{"formula": "scheelite-type ZrSiO₄", "xc": "LDA", "calculated band gap [eV]": 4.11, "observed": "ZrSiO4 (I41/amd): band gap 7.1 eV (estimate from synchrotron-excited luminescence spectra)"}
{"formula": "Rb₂CuVCl₆", "sg": "P3̄m1", "xc": "r²SCAN", "remark": "doubtful: the gap is so narrow that the bands may be crossed or inverted", "calculated band gap [eV]": 0.06}
{"formula": "SnTe", "sg": "Pm3̄m", "case": "at 8 GPa", "xc": "HSE06", "calculated band gap [eV]": 0.00, "observed": "SnTe (NaCl type, Fm-3m) at ambient pressure: band gap 0.18 eV (300 K)"}
{"formula": "TaI₅", "sg": "P1̄", "case": "at 6 GPa", "xc": "HSE06+D3(BJ)", "calculated band gap [eV]": 1.02}
{"formula": "NiCu₆", "sg": "C2/m", "case": "[010] axis strained by +1.5%, remaining dimensions unchanged", "xc": "HSE06", "calculated band gap [eV]": 0.00}
{"formula": "RhCo₂Ir₂Al₅", "sg": "P4/mmm", "case": "at the lattice parameters of RhCo₂Ni₂Al₅", "xc": "TM", "calculated band gap [eV]": 0.00}
{"formula": "Sr3TiAl2O9", "sg": "P-3m1", "xc": "LDA", "calculated band gap [eV]": 0.00}
{"formula": "SrAu₂SnSe₄", "sg": "I222", "case": "at 8 GPa", "xc": "HLE17", "calculated band gap [eV]": 0.25}
{"formula": "PtSe₂", "sg": "P2₁/c", "xc": "DD-RSH-CAM", "calculated band gap [eV]": 1.85, "observed": "PtSe2 (1T, P-3m1): band gap 0.62 eV (film, bilayer, scanning tunneling spectroscopy)"}
{"formula": "In₃CdBi", "sg": "P2₁/m", "xc": "HSE06", "calculated band gap [eV]": 0.00}
{"formula": "In₅N₂P₂Sb", "sg": "R3m", "case": "at 4 GPa", "xc": "BEEF-vdW", "calculated band gap [eV]": 0.00}
{"formula": "Sr₂RhCdN", "sg": "P4/mmm", "case": "[001] axis strained by +2%, remaining dimensions unchanged", "xc": "r²SCAN", "calculated band gap [eV]": 0.00}
{"formula": "Y₂TaCo₂", "sg": "Immm", "case": "+3% (001) biaxial strain, out-of-plane dimension fixed", "xc": "PBEsol", "calculated band gap [eV]": 0.00}
{"formula": "Pd₂Bi", "sg": "Cmc2₁", "case": "at the lattice parameters of Pd₂Sb", "xc": "HSE06", "calculated band gap [eV]": 0.00, "observed": "unstrained Pd2Bi (phase not stated): band gap 0 eV (a metal, no gap)"}
{"formula": "SrOsF₆", "sg": "R3̄", "xc": "HISS", "calculated band gap [eV]": 3.35}
{"formula": "ordered Hg₀.₄Mg₀.₆S₀.₈Se₀.₂", "sg": "I4̄m2", "xc": "PBEsol", "calculated band gap [eV]": 1.29}
{"formula": "Ca₂Sn₃O₈", "sg": "C2/m", "xc": "WC", "calculated band gap [eV]": 2.61}
{"formula": "RbFeO₆I", "sg": "P312", "case": "at 20 GPa", "xc": "HSE06", "calculated band gap [eV]": 3.37}
{"formula": "ZrTiSnS₆", "sg": "R3", "xc": "Hartree-Fock", "remark": "doubtful: the step to a band edge, which was taken from another method's bands, may not hold here", "calculated band gap [eV]": 7.82}
{"formula": "Pb₂CaNP", "sg": "P4/mmm", "case": "at the lattice parameters of Pb₂CaNAs", "xc": "HSE06", "calculated band gap [eV]": 0.00}
{"formula": "BaPtAl₂", "sg": "Cmcm", "xc": "r²SCAN", "calculated band gap [eV]": 0.00}
{"formula": "CeIrAl₄Ga₂", "sg": "P4/mmm", "case": "at 1.5 GPa", "xc": "r²SCAN", "calculated band gap [eV]": 0.00}
{"formula": "ordered InP₀.₂₅As₀.₅Sb₀.₂₅", "sg": "P4̄m2", "xc": "r2SCAN0", "calculated band gap [eV]": 1.12}
{"formula": "Mg₂ZrNi₄Ge", "sg": "P4/mmm", "case": "at the lattice parameters of Mg₂ZrRh₄Ge", "xc": "HSE06", "calculated band gap [eV]": 0.00}
{"formula": "ordered Ge₀.₅Sn₀.₅P₀.₅As₀.₅", "sg": "I2₁2₁2₁", "xc": "HSE06", "calculated band gap [eV]": 0.00}
{"formula": "RbMnBi", "sg": "P4/nmm", "xc": "DD-RSH-CAM", "calculated band gap [eV]": 1.00}
{"formula": "Mn₂InTaO₆", "sg": "R3", "xc": "LDA", "calculated band gap [eV]": 1.17}
{"formula": "SrI₂", "sg": "P6₃/mmc", "xc": "PBEsol", "calculated band gap [eV]": 1.85}
{"formula": "CoPt₃Ni₃", "sg": "Imm2", "xc": "r²SCAN", "calculated band gap [eV]": 0.00}
{"formula": "MnTe", "sg": "F-43m", "case": "+1.5% biaxial strain in the (111) plane, other dimensions held", "xc": "HSE06", "remark": "doubtful", "calculated band gap [eV]": 1.35, "observed": "MnTe (zincblende, F-43m): band gap 3.2 eV (film)"}
{"formula": "Ge6SnSi3C6", "sg": "Pm", "case": "+2% biaxial strain in the (001) plane", "xc": "rSCAN", "calculated band gap [eV]": 0.37}
{"formula": "Sc3Al3WO12", "sg": "R3", "xc": "GW (G0W0@r2SCAN)", "calculated band gap [eV]": 5.43}